Relaxed structures from a DFT study of interstitial N in LaAlO3 (R-3c)

They can include metastable forms and reference structures, such as a clean host or a free molecule. Learned potentials proposed many of the starting structures, and made any amorphous part.

A periodic cell (Al40La40NO120, charge -2, atomic moments summing to 0.8 μB), relaxed in r2SCAN:
201
Lattice="-2.6844 -4.6495 13.1107 8.0532 7.7492 8.7405 -13.4219 1.5498 4.3702" pbc="T T T"
O -1.31 2.174 3.235
O -2.873 -0.007 3.287
La 0.01 -0.002 3.282
O 1.378 2.416 3.289
Al -8.051 1.542 4.372
Al -2.698 1.539 4.368
Al -13.408 1.551 4.38
O -6.75 0.641 5.416
O -1.397 0.624 5.43
La -2.685 -1.553 5.47
O -9.428 0.899 5.51
O -4.076 0.89 5.496
O 1.31 0.859 5.501
La -0.027 3.042 5.48
O -7.882 3.082 5.469
La -5.375 3.081 5.463
O -2.556 3.084 5.458
O 2.819 3.075 5.491
Al -10.729 -0.005 6.561
Al -5.37 -0.004 6.552
Al 0.004 -0.018 6.561
Al 2.743 4.65 6.568
O -6.678 -0.888 7.593
O -1.295 -0.919 7.604
O -5.54 1.549 7.638
O -3.974 3.734 7.633
O -9.352 3.758 7.611
O -9.355 -0.653 7.69
O -3.982 -0.645 7.69
O -10.891 1.544 7.656
O -0.183 1.53 7.658
La -8.054 1.558 7.658
La -2.694 1.556 7.653
O 1.424 3.702 7.682
O -6.655 3.994 7.671
O -1.311 4.003 7.654
O 2.509 6.18 7.679
La 5.393 6.198 7.69
O 3.989 3.894 7.826
Al -8.046 -1.534 8.737
Al -2.674 -1.546 8.747
Al -5.364 3.095 8.743
Al 0.006 3.098 8.737
Al -10.737 3.102 8.751
O -1.366 -2.45 9.785
O -13.237 -0.01 9.84
La -10.728 0.003 9.839
O -7.891 0.011 9.823
La -5.371 0.001 9.835
O -2.476 0.016 9.817
La 0.014 -0.002 9.827
O -9.428 2.204 9.801
O -4.062 2.183 9.796
O 1.294 2.176 9.822
O -5.172 4.633 9.848
O 0.168 4.644 9.845
La 2.686 4.631 9.811
La -8.05 4.702 9.827
La -2.67 4.66 9.818
O -1.347 6.872 9.798
O 4.013 6.859 9.793
O -4.029 -2.147 9.91
O -6.726 2.422 9.868
O -1.387 2.471 9.861
O 1.33 7.099 9.904
O 6.711 7.105 9.925
Al -5.338 -3.081 10.922
Al -8.043 1.555 10.922
Al -2.676 1.552 10.921
Al -5.327 6.207 10.92
Al 0.006 6.2 10.927
Al 5.375 6.198 10.94
O -6.698 5.335 11.947
La -8.045 -1.55 12.024
O -5.534 -1.556 12.032
O -10.915 -1.547 12.007
La -2.682 -1.549 12.022
O -0.178 -1.549 11.999
O -9.34 0.64 11.983
O -3.971 0.634 11.976
O 1.394 0.631 11.984
O -6.657 0.888 12.043
O -1.282 0.915 12.036
La -10.727 3.131 12.019
O -8.2 3.081 12.035
La -5.372 3.106 12.002
O -2.861 3.096 12.018
La -0.002 3.105 12.018
O 2.502 3.097 12.024
O -1.318 5.309 11.966
O 4.054 5.301 11.968
O -5.496 7.747 12.043
La -2.678 7.742 12.02
O -0.175 7.748 12.024
La 2.681 7.737 12.014
O -3.981 -3.762 12.069
O -12.035 0.893 12.064
O -4.003 5.528 12.083
O 1.364 5.547 12.079
Al -10.733 -0.004 13.109
Al -5.366 -0.004 13.109
Al -0.003 -0.005 13.085
Al -8.051 4.639 13.125
Al -2.683 4.647 13.109
Al 2.682 4.649 13.109
O -6.726 3.754 14.147
O -1.36 3.766 14.142
O 4.005 3.766 14.141
O -7.873 -3.105 14.196
La -5.366 -3.107 14.203
O -2.511 -3.095 14.192
O -9.444 -0.925 14.152
O -4.092 -0.916 14.17
O -12.113 -0.653 14.241
O -6.773 -0.651 14.216
O -1.418 -0.65 14.195
O -10.551 1.534 14.212
O -5.203 1.548 14.193
O 0.174 1.541 14.193
La -8.052 1.551 14.2
La -2.685 1.559 14.224
La 2.692 1.556 14.214
O -4.059 4.006 14.246
O 1.306 3.997 14.245
O -7.851 6.188 14.233
La -5.349 6.202 14.207
O -2.506 6.202 14.2
La 0.005 6.19 14.21
O 2.862 6.198 14.202
O -4.044 8.417 14.175
O -9.397 3.957 14.303
Al -8.058 -1.556 15.285
Al -2.702 -1.554 15.294
Al -13.416 -1.549 15.293
Al -10.734 3.086 15.31
Al -5.371 3.102 15.29
Al -0.002 3.086 15.311
O -9.355 -2.456 16.347
La 0.014 -0.051 16.282
O -1.389 2.226 16.293
O -3.995 6.853 16.338
O -14.713 -2.445 16.352
O -12.036 -2.199 16.433
O -6.677 -2.207 16.411
La -10.74 -0.003 16.389
O -8.235 -0.001 16.358
La -5.396 0.001 16.391
O -2.884 -0.001 16.362
O -6.679 2.191 16.355
O -9.359 2.446 16.439
O -3.997 2.481 16.389
O 1.416 2.463 16.41
La -8.07 4.647 16.389
La -2.676 4.615 16.395
La 2.687 4.639 16.388
O -5.564 4.66 16.383
O -0.163 4.656 16.391
O 5.188 4.655 16.396
O -6.683 7.104 16.463
Al -8.081 1.537 17.478
Al -2.777 1.532 17.497
Al 2.756 1.564 17.478
Al -5.366 6.203 17.484
O -0.056 1.028 18.171
O -4.399 0.998 18.44
O -12.14 0.612 18.509
O 2.934 3.196 18.509
O -4.055 5.311 18.518
O 1.352 5.373 18.525
La -13.423 -1.57 18.57
O -6.895 0.588 18.581
O -9.489 0.889 18.557
O -7.889 3.098 18.571
La -5.393 3.128 18.565
O -2.547 3.102 18.566
La 0.039 3.171 18.59
O -6.74 5.549 18.638
O -1.367 5.548 18.62
O -2.078 0.489 18.843
N 1.803 0.727 18.866
Al -5.419 0.005 19.646
Al -10.73 -0.004 19.651
Al -2.69 4.643 19.662
Al -8.056 4.656 19.667
La -8.056 1.549 20.736
O -10.852 1.561 20.697
O -9.365 3.78 20.663
O -4.009 3.776 20.715
O 1.382 3.771 20.702
O -5.551 1.545 20.771
La -2.695 1.538 20.756
O -6.692 3.987 20.827
O -1.314 3.999 20.813
La -5.364 6.192 20.768
Al 0.007 3.087 21.849
Al -5.352 3.098 21.86
O -9.18 2.288 22.786
La -8.029 4.631 22.947
La -2.678 4.635 22.938
O -5.18 4.659 22.945
O -6.632 2.425 23.052

A periodic cell (Al40La40NO120, atomic moments summing to 0.8 μB), relaxed in r2SCAN:
201
Lattice="-2.6844 -4.6495 13.1107 8.0532 7.7492 8.7405 -13.4219 1.5498 4.3702" pbc="T T T"
O -2.817 -0.047 3.339
La -0.153 -0.013 3.254
O -1.283 2.184 3.272
O 1.402 2.657 3.349
Al -8.059 1.53 4.37
Al -2.703 1.559 4.381
O -9.489 0.885 5.416
O -2.581 3.147 5.41
O -6.787 0.706 5.535
O -1.44 0.696 5.52
O -4.116 0.933 5.468
La -5.368 3.103 5.455
La -0.032 3.145 5.469
O 2.89 3.245 5.456
O 1.244 1.081 5.607
Al -5.347 -0.016 6.555
Al 0.005 0.024 6.567
Al -2.691 4.654 6.564
Al 2.696 4.68 6.583
O -1.239 -0.962 7.631
O -3.912 -0.724 7.574
La -7.952 1.559 7.644
O 1.425 3.702 7.637
O -6.612 3.899 7.569
O -1.262 3.955 7.607
O 4.127 3.974 7.636
O -6.582 -0.942 7.659
O -5.431 1.485 7.731
La -2.687 1.546 7.654
N -11.219 1.955 7.736
O -9.298 3.724 7.67
O -3.937 3.719 7.65
O 2.55 6.153 7.728
La 5.39 6.194 7.661
O -10.323 0.963 7.763
O -0.171 1.487 7.772
Al -2.675 -1.552 8.746
Al -5.353 3.1 8.745
Al -0.004 3.098 8.749
Al -10.741 3.307 8.877
O -13.253 0.077 9.748
O -8.008 0.062 9.702
O -2.566 0.062 9.749
O -5.287 4.705 9.743
La -5.368 -0.009 9.839
La -0.001 0.002 9.836
O -6.798 2.472 9.83
La 2.686 4.64 9.836
La -2.685 4.651 9.826
O 0.142 4.698 9.752
O 1.261 7.14 9.844
O 6.624 7.136 9.847
O -1.423 -2.387 9.908
O -4.101 -2.148 9.858
La -10.727 -0.05 9.949
O 1.261 2.248 9.901
O -9.516 2.307 9.947
O -4.111 2.276 9.916
O -1.427 2.512 9.873
La -8.02 4.664 9.856
O -1.425 6.896 9.884
O 3.937 6.885 9.889
Al -5.355 -3.094 10.935
Al -2.678 1.546 10.933
Al -8.07 1.556 10.915
Al -5.36 6.193 10.926
Al 0.01 6.185 10.914
Al 5.354 6.182 10.924
O -6.626 0.816 11.93
O -1.243 0.824 11.945
O -3.94 5.436 11.913
O 1.448 5.477 11.948
O -3.919 -3.805 11.978
La -8.034 -1.56 12.025
La -2.676 -1.553 12.036
O -9.301 0.599 12.02
O -3.938 0.597 12.004
O 1.437 0.605 12.018
O -11.981 0.852 11.978
La -5.363 3.088 12.025
La 0.011 3.078 12.015
O -1.24 5.221 11.976
O -6.617 5.257 12.014
O 4.12 5.251 12.011
La -2.677 7.738 11.995
La 2.683 7.74 12.018
O -10.848 -1.593 12.085
O -5.475 -1.613 12.108
O -0.101 -1.608 12.105
O -8.145 3.047 12.1
O -2.785 3.015 12.119
O 2.581 3.04 12.092
La -10.732 3.106 12.052
O -5.465 7.69 12.095
O -0.095 7.684 12.071
Al -10.734 -0.002 13.14
Al -5.365 -0.008 13.109
Al 0.003 0 13.117
Al -8.044 4.649 13.124
Al -2.677 4.612 13.086
Al 2.701 4.636 13.108
Al -5.341 9.282 13.129
O -2.597 6.194 14.01
O -7.923 -3.059 14.142
O -5.256 1.587 14.133
O 0.107 1.598 14.129
O 2.803 6.239 14.13
La -5.378 -3.083 14.203
O -2.525 -3.068 14.197
O -4.113 -0.865 14.248
O -12.166 -0.612 14.219
O -6.802 -0.615 14.212
O -1.437 -0.604 14.202
La 2.693 1.548 14.207
O -10.605 1.589 14.155
La -8.049 1.554 14.21
La -2.687 1.552 14.221
O -9.469 4.029 14.227
O -4.11 4.018 14.212
O 1.284 4.014 14.212
O -7.914 6.239 14.154
La -5.364 6.179 14.203
La 0.042 6.167 14.164
La 5.369 6.191 14.22
O -9.488 -0.864 14.27
O -6.792 3.797 14.267
O -1.4 3.826 14.284
O 3.958 3.804 14.268
O -4.092 8.393 14.259
Al -2.645 7.542 15.174
Al -13.414 -1.552 15.303
Al -8.058 -1.554 15.302
Al -2.685 -1.511 15.322
Al -10.728 3.092 15.309
Al -5.367 3.1 15.303
Al 0.029 3.083 15.303
O -1.181 6.72 16.146
O -11.981 -2.261 16.322
O -6.632 -2.249 16.339
O 1.465 2.328 16.302
O -9.3 2.393 16.344
O -3.922 6.736 16.334
O -6.626 7.045 16.343
O -14.666 -2.487 16.397
O -9.307 -2.498 16.389
La -10.735 -0.011 16.401
La -5.375 0.001 16.386
O -2.889 0.023 16.421
La 0.027 0.047 16.395
O -6.629 2.152 16.377
O -1.262 2.17 16.376
O -3.955 2.422 16.352
La -8.04 4.641 16.395
La -2.639 4.613 16.399
La 2.691 4.631 16.395
O -8.18 -0.052 16.459
O 0.016 4.497 16.534
O -5.512 4.595 16.468
O 5.264 4.59 16.477
Al -8.052 1.545 17.485
Al 2.705 1.549 17.493
Al -2.695 1.559 17.484
Al -5.344 6.199 17.476
Al 0.022 6.161 17.458
O -10.642 -1.514 18.512
O -7.924 3.147 18.511
O -2.565 3.141 18.519
O 2.81 3.176 18.492
La -13.424 -1.532 18.566
O -6.803 0.699 18.632
O -1.43 0.706 18.622
O -9.48 0.929 18.592
O -4.117 0.941 18.597
O 1.279 0.986 18.619
La -5.367 3.107 18.572
La 0.013 3.106 18.593
O -4.105 5.357 18.641
O -6.779 5.606 18.602
O -1.417 5.568 18.584
O -12.163 0.715 18.65
O 1.265 5.398 18.676
Al -10.738 -0.008 19.685
Al -8.039 4.647 19.676
Al -2.678 4.635 19.674
O -6.61 3.947 20.702
O -1.245 3.953 20.711
La -8.051 1.543 20.759
O -5.494 1.507 20.824
La -2.684 1.543 20.763
O -9.289 3.706 20.758
O -3.931 3.711 20.759
O 1.441 3.699 20.753
La -5.37 6.187 20.767
O -10.809 1.48 20.864
Al -5.366 3.096 21.848
Al 0.003 3.093 21.857
O -5.254 4.695 22.88
O -9.472 2.281 23.029
O -6.795 2.486 22.951
La -2.683 4.643 22.95
La -8.047 4.651 22.951

A periodic cell (Al40La40NO120, charge +2, atomic moments summing to 0.8 μB), relaxed in r2SCAN:
201
Lattice="-2.6844 -4.6495 13.1107 8.0532 7.7492 8.7405 -13.4219 1.5498 4.3702" pbc="T T T"
La -5.386 0.037 3.287
La 0.004 0.011 3.273
O -1.258 2.188 3.279
O 1.433 2.473 3.293
O -2.764 -0.022 3.379
Al -8.064 1.562 4.371
Al -2.686 1.565 4.382
O -2.567 3.142 5.413
La -0.033 3.095 5.448
La -2.685 -1.529 5.488
O -6.804 0.671 5.483
O -1.427 0.722 5.524
O -9.488 0.925 5.461
O -4.118 0.938 5.463
O 1.26 0.934 5.465
La -5.373 3.109 5.464
O 2.902 3.126 5.537
Al -5.374 0.012 6.546
Al -0.012 0.009 6.543
Al 2.6 4.717 6.507
Al -10.74 0.017 6.556
O -6.634 -0.912 7.628
O -1.262 -0.915 7.632
O -9.326 -0.656 7.623
O -3.942 -0.655 7.61
La -8.055 1.551 7.639
La -2.686 1.556 7.643
O -3.938 3.731 7.641
O -6.634 3.999 7.629
O -1.25 3.972 7.596
O -5.51 1.541 7.667
O -0.099 1.528 7.689
O -10.892 1.552 7.663
O -9.313 3.751 7.66
O 1.459 3.757 7.674
O 4.241 3.965 7.749
Al -8.058 -1.538 8.73
Al -2.685 -1.53 8.735
Al -5.36 3.104 8.727
Al -0.02 3.094 8.73
N 4.378 4.912 8.719
Al -10.727 3.11 8.757
O -13.345 0.049 9.736
O -4.107 -2.146 9.825
La -10.746 0 9.817
O -7.913 0.019 9.793
La -5.379 0.023 9.814
O -2.54 0.026 9.801
La -0.003 0.004 9.837
O -9.482 2.196 9.841
O -6.786 2.467 9.823
O -1.429 2.459 9.819
La -7.998 4.638 9.759
O -5.232 4.675 9.789
La -2.68 4.659 9.821
O 0.031 4.68 9.819
O 1.241 7.09 9.84
O 6.6 7.105 9.803
O -1.425 -2.416 9.85
O -4.108 2.224 9.854
O 1.258 2.265 9.877
O -1.444 6.898 9.865
La 2.406 4.642 10.013
O 3.932 7.004 9.961
Al -5.371 -3.012 10.892
Al -8.058 1.528 10.909
Al -2.676 1.548 10.911
Al -5.354 6.188 10.915
Al -0.06 6.241 10.946
Al 5.334 6.315 10.975
O -3.939 -3.75 11.974
La -8.067 -1.559 12.012
O -0.137 -1.554 12.036
La -13.41 -1.539 12.003
O -5.5 -1.545 12.032
La -2.678 -1.531 12.018
O -9.324 0.615 12.005
O 1.421 0.641 12.013
O -3.944 0.652 12.008
O -12.009 0.856 11.955
O -6.63 0.883 11.991
O -1.263 0.884 11.995
O -8.214 3.03 12.006
La -10.787 3.056 12.016
La -5.301 3.053 11.987
O -2.797 3.09 12.029
O -6.602 5.211 12.025
O -1.274 5.31 12.037
O 4.106 5.266 11.968
O -3.935 5.537 11.979
O 1.382 5.542 12.026
O -5.462 7.737 12.037
La -2.69 7.772 12.008
O -0.147 7.755 12.041
O -10.875 -1.576 12.054
La -0.052 3.079 12.06
O 2.54 3.089 12.052
Al -10.747 -0.004 13.101
Al -5.367 0.005 13.101
Al 0 0.001 13.108
Al -7.929 4.384 13.104
Al -2.682 4.657 13.106
Al 2.685 4.657 13.135
O -8.04 6.148 13.961
La -10.737 -3.085 14.195
O -7.974 -3.053 14.153
La -5.402 -3.063 14.204
O -2.542 -3.085 14.197
O -4.104 -0.887 14.209
O -9.482 -0.844 14.24
O -12.166 -0.625 14.197
O -6.788 -0.646 14.203
O -1.419 -0.634 14.207
La -8.073 1.471 14.227
La -2.692 1.544 14.214
O -10.634 1.58 14.153
O -5.228 1.561 14.176
O 0.135 1.571 14.179
La 2.676 1.552 14.194
O -1.424 3.772 14.222
O 3.946 3.776 14.218
O -9.443 3.994 14.19
O -4.106 4.015 14.19
O 1.263 4.024 14.219
La -5.279 6.208 14.184
O -2.585 6.224 14.183
La -0.013 6.211 14.207
O 2.834 6.229 14.161
O -4.116 8.422 14.227
O -6.77 3.746 14.272
Al -8.066 -1.554 15.296
Al -13.419 -1.533 15.294
Al -2.688 -1.542 15.297
Al -10.733 3.1 15.287
Al -5.357 3.085 15.303
Al -0.004 3.108 15.303
O -6.669 6.988 16.217
O -6.634 -2.247 16.341
O -9.324 -2.454 16.39
O -14.683 -2.447 16.389
O -12.004 -2.201 16.364
La -10.747 0.002 16.388
O -8.181 -0.023 16.415
La -5.371 -0.001 16.386
O -2.841 -0.006 16.393
La -0.003 0.011 16.37
O -6.626 2.166 16.392
O -1.264 2.189 16.385
O -9.32 2.419 16.357
O -3.938 2.437 16.354
O 1.415 2.433 16.371
La -8.062 4.618 16.438
O -5.492 4.613 16.422
O -0.148 4.642 16.41
O 5.228 4.638 16.413
La -2.687 4.651 16.388
La 2.677 4.663 16.377
O -3.964 6.84 16.372
Al 2.684 1.555 17.444
Al -16.081 -3.076 17.492
Al -8.053 1.545 17.483
Al -2.697 1.554 17.465
Al -5.386 6.195 17.45
O -7.92 3.138 18.523
O -2.555 3.122 18.544
O 2.839 3.165 18.506
La -13.416 -1.533 18.577
O -10.609 -1.525 18.554
O -1.449 0.648 18.554
O -12.163 0.673 18.595
O -6.807 0.679 18.613
O -9.481 0.927 18.573
O -4.118 0.93 18.565
O 1.274 0.925 18.61
La -5.363 3.106 18.561
La -0.025 3.132 18.569
O -4.115 5.346 18.599
O 1.261 5.337 18.574
O -6.807 5.587 18.553
O -1.424 5.569 18.575
Al -10.738 0.009 19.655
Al -5.372 0.008 19.657
Al -8.058 4.661 19.656
Al -2.692 4.658 19.665
La 2.868 1.851 20.542
La -8.034 1.56 20.747
La -2.707 1.577 20.749
O -0.187 1.561 20.738
O -9.313 3.731 20.739
O -3.956 3.74 20.75
O 1.416 3.789 20.736
O -6.633 3.993 20.719
O -1.276 3.981 20.735
O -10.88 1.538 20.782
O -5.495 1.533 20.785
Al -5.371 3.109 21.843
Al -0.003 3.09 21.855
O -6.797 2.478 22.927
La -7.98 4.689 22.883
O -5.254 4.684 22.909
O -9.47 2.232 22.963

A periodic cell (Al16La16NO48, charge -1), relaxed in r2SCAN with forces of up to 0.18 eV/Å left:
81
Lattice="-5.3688 3.0997 8.7405 -5.3688 -3.0997 -8.7405 0 -6.1993 8.7405" pbc="T T T"
La -5.363 -3.161 -5.419
Al -7.921 -1.645 -4.265
O -5.175 -4.701 -3.198
O -6.749 -2.558 -3.213
O -4.064 -2.23 -3.198
Al -5.383 -3.137 -2.125
O -6.695 -4.052 -1.054
La -8.077 -1.583 -1.055
O -5.58 -1.564 -1.057
La -2.72 -1.574 -1.074
La -5.406 -6.212 -1.044
O -4.029 -3.732 -0.987
Al -2.739 -4.651 0.009
Al -5.406 -0.011 0.029
Al -0.014 -0.024 0.031
O -4.049 -0.896 1.048
O -5.219 -7.77 1.105
O -6.806 -5.619 1.132
O -4.117 -5.313 1.143
O -7.905 -3.119 1.136
La -5.409 -3.107 1.143
O -2.534 -3.115 1.147
O -9.418 -0.897 1.05
O -6.74 -0.682 1.196
O -1.367 -0.706 1.18
Al -5.387 -6.238 2.244
Al -8.073 -1.561 2.218
Al -2.721 -1.555 2.243
O -9.445 -2.426 3.237
O -4.079 -2.447 3.234
O -3.962 -6.806 3.328
O -5.589 -4.666 3.314
La -8.138 -4.611 3.33
La -2.764 -4.644 3.3
O -8.256 -0.025 3.315
O -2.891 -0.038 3.342
La -5.393 0.102 3.311
O -6.759 -2.236 3.385
O -1.392 -2.151 3.443
O -6.366 -7.263 3.461
Al -2.722 -7.738 4.374
Al -5.42 -3.103 4.394
Al -0.07 -3.11 4.393
O -9.455 -4.04 5.384
O -4.081 -3.984 5.437
O -6.727 0.69 5.405
O -7.855 -6.256 5.527
La -5.362 -6.223 5.477
O -2.566 -6.209 5.503
La -8.057 -1.559 5.49
O -5.241 -1.565 5.5
La -2.743 -1.566 5.506
O -6.757 -3.781 5.564
O -1.392 -3.776 5.575
O -3.986 0.824 5.606
Al -8.084 -4.677 6.575
Al -2.722 -4.664 6.573
Al -5.379 -0.011 6.576
O -9.406 -5.554 7.613
O -4.041 -5.553 7.613
O -8.306 -3.094 7.624
O -6.745 -0.87 7.594
O -6.734 -5.313 7.747
O -1.358 -5.346 7.735
La -5.41 -3.11 7.675
O -2.9 -3.133 7.696
O -4.04 -0.692 7.75
O -5.563 1.526 7.684
Al -2.731 -1.587 8.807
O -6.812 -2.473 9.701
La -2.686 -4.731 9.767
O -5.224 -4.649 9.82
La -8.097 -4.675 9.859
O -4.143 -2.182 9.914
La -5.412 -0.008 9.855
Al -5.54 -3.048 10.885
O -3.16 -3.787 11.818
O -6.878 -3.963 11.883
O -5.754 -1.411 11.911
N -4.511 -3.699 12.253
La -5.415 -3.118 14.293

A periodic cell (Al40La40NO120, charge -1), relaxed in r2SCAN:
201
Lattice="-2.6844 -4.6495 13.1107 8.0532 7.7492 8.7405 -13.4219 1.5498 4.3702" pbc="T T T"
O -2.833 -0.003 3.278
La 0.023 -0.013 3.277
O -1.255 2.186 3.264
O 1.432 2.48 3.306
Al -13.225 1.47 4.446
Al -8.007 1.559 4.356
Al -2.666 1.552 4.377
O -6.751 0.64 5.432
La -2.669 -1.549 5.46
O -1.398 0.63 5.451
O -9.427 0.903 5.451
O -4.074 0.91 5.471
O 1.285 0.914 5.474
O -7.867 3.101 5.477
La -5.347 3.097 5.454
O -2.493 3.093 5.47
La 0.018 3.102 5.455
O 2.874 3.102 5.47
Al -5.356 0.007 6.542
Al -2.668 4.644 6.548
Al -10.7 -0.014 6.568
Al 0.008 0.001 6.56
Al 2.7 4.658 6.551
O -6.648 -0.888 7.602
O -1.268 -0.921 7.65
O -3.95 -0.636 7.647
La -2.677 1.549 7.647
O -10.873 1.56 7.646
La -8.037 1.565 7.645
O -5.524 1.567 7.628
O -0.17 1.553 7.639
O -3.946 3.746 7.627
O 1.411 3.738 7.617
La 5.401 6.318 7.631
O -9.312 -0.617 7.667
O -9.297 3.755 7.65
O -6.623 4.029 7.657
O -1.265 4.013 7.663
O 4.09 4.039 7.672
Al -8.063 -1.537 8.713
Al -10.718 3.107 8.741
Al -5.359 3.112 8.73
Al 0.012 3.099 8.733
Al -2.692 -1.558 8.757
O 4.034 6.89 9.749
O -4.131 -2.158 9.832
O -13.244 -0.003 9.844
La -10.73 0.011 9.835
O -7.881 0.004 9.847
La -5.378 0.026 9.821
O -2.515 0.002 9.831
La 0.001 -0.011 9.838
O -9.455 2.188 9.812
O -4.078 2.207 9.8
O 1.284 2.185 9.804
O -6.774 2.47 9.829
O -1.398 2.458 9.84
La -2.674 4.643 9.822
O 0.191 4.641 9.827
La -8.037 4.681 9.843
O -5.195 4.659 9.822
La 2.713 4.669 9.803
O -1.367 6.835 9.796
O -1.409 -2.493 9.851
O 1.327 7.08 9.859
O 6.769 7.053 9.903
Al -5.515 -3.015 10.84
Al -8.057 1.575 10.926
Al -2.682 1.554 10.917
Al 2.69 1.56 10.915
Al -5.344 6.201 10.933
Al 0.034 6.186 10.913
Al 5.411 6.202 10.911
O -3.125 -3.795 11.786
O -5.721 -1.373 11.867
La -13.413 -1.551 12.025
La -8.103 -1.552 12.017
O -0.135 -1.555 12.021
O -10.913 -1.533 12.001
La -2.714 -1.524 12.03
O -9.339 0.662 12.008
O -3.989 0.68 11.986
O 1.412 0.652 11.997
O -12.01 0.927 12.031
O -1.278 0.898 12.027
La -10.734 3.112 12.012
O -8.251 3.144 11.986
La -5.354 3.115 12.011
O -2.83 3.094 12.003
La 0.009 3.092 12.004
O 2.525 3.105 12.003
O -6.634 5.286 11.987
O -1.252 5.287 11.993
O 4.091 5.309 11.963
O -3.932 5.519 12.021
O 1.419 5.554 12.034
La -2.62 7.692 12.011
O -0.118 7.748 11.998
La 2.696 7.748 12.01
O -6.675 1.03 12.079
O -5.451 7.688 12.074
N -4.487 -3.674 12.203
Al -10.744 0.013 13.108
Al -5.406 0.023 13.083
Al 0.01 -0.006 13.104
Al -2.662 4.63 13.104
Al -8.05 4.674 13.091
Al 2.697 4.652 13.089
O -4.091 -0.929 14.139
La -10.719 -3.102 14.205
O -7.91 -3.095 14.209
O -2.451 -3.132 14.226
O -9.472 -0.908 14.194
O -12.159 -0.624 14.188
O -6.782 -0.632 14.216
O -1.395 -0.639 14.218
O -5.188 1.537 14.217
La -2.683 1.54 14.19
O 0.179 1.544 14.189
O -10.565 1.555 14.206
La -8.05 1.566 14.19
La 2.691 1.555 14.188
O -6.767 3.737 14.169
O -1.396 3.707 14.154
O 3.983 3.749 14.155
O -9.45 4.017 14.212
O -4.076 3.991 14.212
O 1.292 4.006 14.206
O -7.867 6.197 14.206
La -5.362 6.191 14.196
O -2.475 6.167 14.218
La 0.03 6.2 14.192
O 2.868 6.198 14.191
La -5.376 -3.107 14.263
O -4.04 8.314 14.265
Al -13.37 -1.569 15.315
Al -2.662 -1.567 15.284
Al -8.044 -1.541 15.298
Al -5.362 3.093 15.287
Al -0.001 3.096 15.272
O -11.841 -2.137 16.326
O -1.282 2.181 16.348
O -0.197 4.663 16.336
O -9.254 -2.464 16.405
O -6.627 -2.161 16.428
La -10.716 0.019 16.378
O -8.213 0.015 16.38
La -5.363 0.006 16.369
O -2.86 -0.004 16.363
La 0.015 0.003 16.379
O -6.641 2.194 16.361
O -9.324 2.473 16.398
O -3.96 2.456 16.401
O 1.399 2.46 16.379
O -5.528 4.644 16.38
La -2.687 4.639 16.378
O 5.208 4.641 16.385
La -8.044 4.657 16.367
La 2.683 4.657 16.373
O -3.928 6.824 16.408
O -6.643 7.09 16.432
O -14.321 -2.587 16.561
Al -2.683 1.541 17.464
Al -8.043 1.557 17.469
Al 2.683 1.566 17.467
Al -5.358 6.192 17.487
O 1.249 5.292 18.431
O -6.761 0.64 18.547
O -1.398 0.635 18.535
La -0.019 3.097 18.548
O 2.836 3.125 18.513
La -13.36 -1.548 18.57
O -12.122 0.654 18.563
O -9.446 0.921 18.584
O -4.08 0.9 18.578
O 1.285 0.917 18.577
O -7.872 3.102 18.552
La -5.36 3.094 18.564
O -2.52 3.092 18.558
O -4.098 5.276 18.557
O -6.765 5.557 18.59
O -1.412 5.551 18.582
Al -8.044 4.647 19.63
Al -10.715 0.011 19.669
Al -2.706 4.645 19.66
O 1.17 3.83 20.601
La -8.038 1.54 20.742
O -5.519 1.54 20.748
La -2.68 1.555 20.744
O -0.189 1.551 20.747
O -9.33 3.74 20.702
O -3.991 3.735 20.712
O -6.64 3.987 20.746
O -10.885 1.561 20.759
O -1.385 3.992 20.814
Al -5.344 3.088 21.835
Al -0.027 3.119 21.823
La -8.011 4.594 22.813
O -9.429 2.232 22.927
O -6.738 2.431 22.943
O -5.18 4.644 22.921
